Simulation summary

With revPBE, we obtain for titanium aluminium carbide 312 MAX phase a formation energy per atom of -0.76 eV atom⁻¹.
With PBE, we obtain for α-caesium antimony chloride in P321 an atomic volume of 36.2 Å^3/atom. Measurements on it find a volume of 33.68 Å³/atom (diffraction).
With HSE06+D3, on the crystal relaxed again in that, Reuss's bound, as under hydrostatic pressure, we obtain for PbBrF in P4/nmm (remark: relaxed again to a c axis 7% shorter than its ground state's) a bulk modulus K of 49 GPa.
Calculations on N3PZn2 in Cmc21 with PBE yield a lattice parameter along the a axis of 9.412 Å, a b lattice parameter of 5.500 Å and a c of 4.986 Å. Experimentally, N3PZn2 (Cmc21) has a = 9.378, b = 5.477, c = 4.924 Å (powder X-ray diffraction, on the paper's own axes).